formula  symmetry  expt.  method  result
Rh6Al2B  Fm-3m  -  r²SCAN  Drude plasma energy ħΩ_p 5.02 eV; root-mean-square Fermi velocity 4.70 ×10⁵ m/s; interconnect figure of merit ρλ 9.60 ×10⁻¹⁶ Ω m²
C$_{15}$H$_{13}$ClN$_2$O$_3$  P$\bar{1}$  -  r2SCAN+rVV10  first-neighbor distance r(H–O) 0.98 Å; first-neighbor distance r(H–N) 1.04 Å; first-neighbor distance r(C–H) 1.08 Å; first-neighbor distance r(C–O) 1.22 Å; first-neighbor distance r(C–N) 1.32 Å; C–C nearest-neighbor distance 1.37 Å
As$_2$Ba$_2$S$_5$  Pca2$_1$  band gap = 2.02 eV (powder, diffuse reflectance)  HSE  theoretical E$_g$ 2.01 eV
C16H10S2  P-1  -  r2SCAN+rVV10 shifted to the HSE06 gap  direct absorption onset at α = 1 μm⁻¹ 3.76 eV; theoretical energy difference ΔE (absorption onset minus band gap) 0.07 eV; direct absorption onset at α = 10 μm⁻¹ 3.93 eV; linear absorption coefficient (direct transitions, 589 nm) 0.00 per μm; ideal solar cell efficiency for a 0.5 μm thick absorber with direct absorption only 0.4 %